| Crystal | Symmetry | System | Theory | Remark | Result | experimental value |
|---|---|---|---|---|---|---|
| GdScO3 | P3m1 | - | GGA-PBE | - | largest single-site spin moment (m_max) 6.761 Bohr magnetons | - |
| K4CrPtF12 | R-3m | - | GGA-PBEsol | - | largest single-site spin moment (m_max) 1.904 Bohr magnetons | - |
| LiPtCoF6 | Cc | - | r²SCAN | - | largest single-site spin moment (m_max) 2.800 Bohr magnetons | - |
| spinel ZnCr2S4 | Fd-3m | -1% uniaxial strain along [001] | PBE0 | - | largest single-site spin moment (m_max) 2.831 Bohr magnetons | - |
| Mn7CuPt2O12 | C2 | - | PBE+U | - | largest single-site spin moment (m_max) 4.600 Bohr magnetons | - |
| KMnTa2O7 | Pmc21 | - | PBE+U | - | largest single-site spin moment (m_max) 4.070 Bohr magnetons | - |
| Co3Zn2C | P4332 | - | GGA-PBE | - | largest single-site spin moment (m_max) 0.530 Bohr magnetons | - |
| Nb5CrSn5 | Immm | - | GGA-PBE | - | largest single-site spin moment (m_max) 2.960 Bohr magnetons | - |
| FeNiTi2O6 | R3 | - | PBE+U | - | largest single-site spin moment (m_max) 3.412 Bohr magnetons | - |
| CdMnSi2O6 | C2/c | - | PBE+U | - | largest single-site spin moment (m_max) 4.610 Bohr magnetons | - |
| CaMnN2 | P63/mmc | spins alternating (0001) planes | GGA-PBE | - | largest single-site spin moment (m_max) 2.842 Bohr magnetons; total energy relative to the ferromagnetically initialized calculation -11.19 meV per Mn atom | - |
| Ca5Cr2BiO10 | I4/mmm | - | PBE+U | - | largest single-site spin moment (m_max) 2.450 Bohr magnetons | - |
| MgMnF4 | Cmmm | +3% [010] uniaxial strain, lateral dimensions fixed | LDA (VWN) | - | largest single-site spin moment (m_max) 4.413 Bohr magnetons | - |
| CrBO3 (chromium orthoborate) | R-3c | moments aligned ferromagnetically | PBE+U | - | largest single-site spin moment (m_max) 2.940 Bohr magnetons | - |
| Pd2NiCd | Pmm2 | moments aligned ferromagnetically | LDA+SOC | - | largest single-site spin moment (m_max) 0.245 Bohr magnetons | - |
| RuFeGa2 | P4/mmm | at a pressure of 6 GPa | r²SCAN | doubtful | largest single-site spin moment (m_max) 2.277 Bohr magnetons | - |
| goethite (HFeO2) | - | +1.5% biaxial strain in (001), no Poisson relaxation | GGA-PBE | not the ground state | largest single-site spin moment (m_max) 3.871 Bohr magnetons; ⟨σ_∥⟩ (tension positive) 0.997 GPa | unstrained HFeO2 (α (goethite), Pnma): ordered moment = 4 μB (for Fe) |
| Sr2HfMnO6 | P4/mmm | at a pressure of 10 GPa | GGA-PBEsol | not the ground state | largest single-site spin moment (m_max) 2.620 Bohr magnetons | - |
| CaMn2As2 | P-3m1 | -2% (0001) biaxial strain | GGA-PBEsol | - | largest single-site spin moment (m_max) 3.376 Bohr magnetons | - |
| MnNiC2O6 | R-3 | - | vdW-DF-cx | - | largest single-site spin moment (m_max) 4.513 Bohr magnetons | - |
| Zn2NiO3 | P-3m1 | same cell size and shape as Mn2NiO3 | r²SCAN | - | largest single-site spin moment (m_max) 1.645 Bohr magnetons | - |
| L10 iron palladium | - | AFM stacking of FM (110) layers | r2SCAN+rVV10 | - | largest single-site spin moment (m_max) 3.114 Bohr magnetons | FePd (P4/mmm): ordered moment = 3.01 μB (for Fe, extrapolated from room temperature to 0 K, by neutron diffraction) |
| Cs2MnTe2 | Ibam | -4.5% axial strain in the [010] direction | HSE | - | largest single-site spin moment (m_max) 4.485 Bohr magnetons | - |
| CrTaO4 (chromium(III) tantalate) | Cmmm | -1% (001) biaxial strain | GGA-PBEsol | - | largest single-site spin moment (m_max) 2.656 Bohr magnetons | - |
| cubic caesium manganese fluoride | Pm-3m | same cell size and shape as CsCdF3 | HSE | - | largest single-site spin moment (m_max) 4.394 Bohr magnetons | unstrained CsMnF3 (Pm-3m): ordered moment = 4.77 μB (for Mn, 10 K, neutron powder diffraction) |
| Rb4CuNiF8 | I4/mcm | - | r²SCAN | - | largest single-site spin moment (m_max) 1.780 Bohr magnetons | - |
| K2Co2ZrO6 | C2/m | - | PBE+U | - | largest single-site spin moment (m_max) 2.900 Bohr magnetons | - |
| wolframite-type nickel tungsten oxide | - | -3% biaxial strain in (100), no Poisson relaxation | GGA-PBE | - | largest single-site spin moment (m_max) 1.508 Bohr magnetons | NiWO4 (P2/c): ordered moment = 2.25 μB (for Ni, by neutron diffraction, on a single crystal) |
| BaLuV2O6 | Cmmm | - | PBE+U | - | largest single-site spin moment (m_max) 1.470 Bohr magnetons | - |
| Mn3Rh6Pt3B5 | P-62m | - | GGA-PBE | - | largest single-site spin moment (m_max) 3.760 Bohr magnetons | - |
| Mo3CrN4 | C2/m | at a pressure of 5 GPa | HSEsol | - | largest single-site spin moment (m_max) 2.198 Bohr magnetons | - |
| Co3AsO4F3 | R3 | - | PBE+U | - | largest single-site spin moment (m_max) 2.730 Bohr magnetons | - |